DFT results

Within PET-OMAD-S (machine-learned potential), Nb4V2CN5 (P3m1, No. 156) is found to have an elastic constant C44 of 147.7 GPa, a Poisson's ratio (Hill average) of 0.269, a longitudinal speed of sound in a polycrystal of 8.204 km/s, a transverse speed of sound in a polycrystal of 4.612 km/s and an elastic Debye temperature of 712.6 K.
Within LDA, Hf2N2S (Immm) is found to have a calculated band gap of 1.9 eV.
YNiB2 (Amm2, No. 38) (under uniaxial strain of +0.75% in the [100] direction) was studied in PBEsol+DMFT, where its calculated band gap equals 0.0 eV.
CuHg2GaTe2S2 (P1, No. 1) was studied in PBEsol, where its formation energy equals -0.3 eV/atom.
Within r²SCAN+rVV10, ZrNI (P4/nmm) is found to have a calculated band gap of 2.1 eV.
V2W (I4/mmm) was studied in r2SCAN, where its resistivity from phonons at 300 K (in the basal plane) equals 14.39 μΩ cm, its resistivity from phonons at 300 K (along c) equals 19.99 μΩ cm, its electron-phonon coupling constant λ equals 0.903 and its electrons' mean free path at 300 K equals 3.849 nm.
ScHfZnGa (P4mm, No. 99) was studied in HSE06, where its calculated band gap equals 0.0 eV.
Within PBEsol, scandium oxysulfide (P-3m1, No. 164) ((0001) in-plane biaxial strain of +3%, no out-of-plane cell relaxation) is found to have an energy relative to the unstrained cell of 23.07 meV/atom and a mean in-plane stress, positive in tension of 8.905 GPa.
FrScTe2 (P6_3/mmc, No. 194) was studied in r²SCANh, where its volume equals 37 Å³/atom.
hexagonal cadmium sulfide (under uniaxial strain of -1.5% in the [1-100] direction) was studied in optB86b-vdW (remark: without LO-TO splitting), where its highest zone-center phonon frequency equals 292 cm-1. In experiments on CdS (F-43m), the highest zone-centre phonon is 246 cm⁻¹ (film, 4.1 nm, 100 K, in situ resonant Raman).
Within PBEsol, Cs4BaSr3Bi4 (I-42m, No. 121) is found to have a mean electron effective mass of 0.17 m_e.
Ga4P3As (P3m1) (+1% biaxial strain in the (11-20) plane) was studied in PBEsol, where its energy relative to the unstrained cell equals 2.260 meV/atom and its mean in-plane stress, positive in tension equals 1.730 GPa.
LaAu4In2 (I4/mmm, No. 139) was studied in vdW-DF2, where its density of states within about 0.2 eV of the Fermi level equals 0.512 states/eV per atom.
Within r²SCAN+rVV10, Pb2AlNbO6 (Fm-3m, No. 225) is found to have a hole mass (harmonic mean over directions) of 0.446 m_e.
Within LDA, SrMgSe2 (R-3m, No. 166) is found to have a lowest optical phonon at the zone centre (negative if imaginary) of 123.2 cm⁻¹.
tantalum monoxide (P4/nmm, No. 129) (under uniaxial strain of +1.2% in the [001] direction) was studied in rSCAN, where its density of states within about 0.2 eV of the Fermi level equals 0.638 states/eV per atom and its mean Fermi velocity equals 3.927 10⁵ m/s.
Within SCAN+rVV10, zirconium trialuminide (P4/mmm, No. 123) is found to have a formation energy of -0.2 eV/atom. As measured, Al3Zr (I4/mmm) has a formation enthalpy of -196 kJ/mol (Knudsen effusion).
Within r2SCAN, La2Pd2PAsO2 (P4mm, No. 99) is found to have a formation energy of -2.1 eV/atom.
thortveitite-type yttrium disilicate was studied in PBEsol, where its static dielectric constant equals 9.
LaGaAl (P-6m2, No. 187) was studied in PET-OMat-S (machine-learned potential), where its formation energy equals -0.6 eV/atom.
Within r2SCAN, Ag3BiTe4 (C2/m, No. 12) is found to have a volume of 28 Å³/atom.
Within r2SCAN, Mg2ZnNi (P4/mmm, No. 123) (remark: doubtful) is found to have a mean Fermi velocity of 7.848 10⁵ m/s.
Within DD-r²SCANH, dichlorodifluoromethane (Fdd2, No. 43) (at a pressure of 3 GPa) is found to have a calculated smallest direct gap of 9.704 eV.
Within PET-OMat-S (machine-learned potential), Y2IrNi3 (R-3m, No. 166) is found to have an elastic constant C44 of 54.02 GPa, a Poisson's ratio (Hill average) of 0.319, a longitudinal speed of sound in a polycrystal of 4.662 km/s, a transverse speed of sound in a polycrystal of 2.404 km/s and an elastic Debye temperature of 318.0 K.
Within MACE-MPA-0 (machine-learned potential), Pt3Pd6Tl2Cd (C2/m, No. 12) is found to have a volume of 17 Å³/atom.
BaMn2Bi2 (I4/mmm, No. 139) (at a pressure of 1.5 GPa) was studied in r²SCAN+rVV10, where its net magnetic moment equals 0.0 μB/atom.
Within r2SCAN, TaPd2Al (P4/mmm, No. 123) is found to have a formation energy of -0.6 eV/atom.
Within PBEsol, KGaH2 (Cmcm, No. 63) is found to have a shear modulus (Hill average) of 12.49 GPa, a Young's modulus (Hill average) of 31.25 GPa, a Poisson's ratio (Hill average) of 0.251, a longitudinal speed of sound in a polycrystal of 3.780 km/s and a transverse speed of sound in a polycrystal of 2.180 km/s.
Within PBEsol, MgZnSSe (Pmm2, No. 25) (+2% equibiaxial strain in (001)) is found to have an energy relative to the unstrained cell of 3.088 meV/atom and a mean in-plane stress, positive in tension of 1.184 GPa.
Within PBEsol, CaZn2SiAs (I4mm, No. 107) is found to have a volume of 19 Å³/atom.
SiAsH (P3m1) (on the lattice of SiPH) was studied in r²SCAN+D3(BJ), where its mean distance to the nearest neighbour equals 1.757 Å and its mean distance from the As site to its 3 nearest neighbours equals 2.307 Å.
RbAgSe (P4/nmm, No. 129) was studied in PBEsol (remark: doubtful), where its hole mass (harmonic mean over directions) equals 0.684 m_e.